* Sc2Be4C5 in P-3m1, no spin: r2SCAN volume 9.5 Å^3/atom
* NaCuO2 in Pnnm: r2SCAN volume 11.2 Å^3/atom [expt.: NaCuO2 (C2/m): volume 11.44 Å³/atom (diffraction)]
* Cd2PCl in No. 122: r2SCAN volume 27.9 Å^3/atom
* Na3BiSe3 in Pnma: r²SCAN+rVV10 volume 26.4 Å^3/atom
* Nb5CoAl2 in I4/mcm: PBEsol volume 16.3 Å^3/atom
* 1T-tantalum(IV) sulfide in No. 164: rev-vdW-DF2 volume 19.2 Å^3/atom [expt.: TaS2 (Fmm2): volume 35.06 Å³/atom (diffraction)]
* Zr4CN3 in No. 221: r2SCAN volume 12.3 Å^3/atom
* ScSbO3 in No. 148: r²SCAN+rVV10 volume 16.1 Å^3/atom